CoSbS (Pbca): theory against experiment

### Density
| source | value | notes |
|---|---|---|
| expt. | 7.1 g/cm³ | paracostibite, X-ray density from cell |
| expt. | 6.9 g/cm³ | paracostibite, natural mineral, measured density |
| expt. | 6.97 g/cm³ | pararammelsbergite type, 298 K, ordered, X-ray density |
| r2SCAN+rVV10 | 7.08 g/cm³ | calculated |
| DFT-r2SCAN | 7.01 g/cm³ | calculated |
| DFT-PBEsol | 7.251 g/cm³ | calculated |

### Debye temperature
| source | value | notes |
|---|---|---|
| expt. | 426 K | orthorhombic Pbca, single crystal, calorimetric, heat capacity |
| DFT-r2SCAN | 453 K | calculated |

### Volume
| source | value | notes |
|---|---|---|
| expt. | 16.90 Å³/atom | diffraction |
| r2SCAN+rVV10 | 16.61 Å³/atom | calculated |
| PET-MAD-S 1.6 (machine-learned potential) | 16.8 Å³/atom | calculated |
| DFT-r2SCAN | 16.8 Å³/atom | calculated |
| DFT-PBEsol | 16.24 Å³/atom | calculated |

### Lattice thermal conductivity at 300 K
| source | value | notes |
|---|---|---|
| expt. | 7.86 W/(m K) | thermal conductivity, polycrystal, 98% dense, 300 K, laser flash with DSC heat capacity |
| Boltzmann equation in the hybrid HSE06 | 20.93 W/(m K) | calculated |
| Boltzmann equation in r2SCAN | 15.38 W/(m K) | calculated |
| DFT-r2SCAN | 15 W/(m K) | calculated |

### Band gap
| source | value | notes |
|---|---|---|
| expt. | 0.62 eV | single crystal, 10 K, absorption edge in optical conductivity |
| expt. | 0.69 eV | polycrystal, Arrhenius slope of the intrinsic resistivity above 700 K |
| expt. | 0.5 eV | pararammelsbergite type, thermal gap, from data above 600 K, resistivity vs temperature |
| r2SCAN+rVV10 | 0.63 eV | calculated |
| DFT-HSE06 | 1.31 eV | calculated |
| DFT-PBEsol | 0.29 eV | calculated |
| DFT-r2SCAN | 0.64 eV | calculated |
| an optimally tuned hybrid with spin-orbit coupling | 0.76 eV | calculated |
| GW (G0W0@r2SCAN) | 0.87 eV | calculated |
| G0W0 with spin-orbit coupling | 0.88 eV | calculated |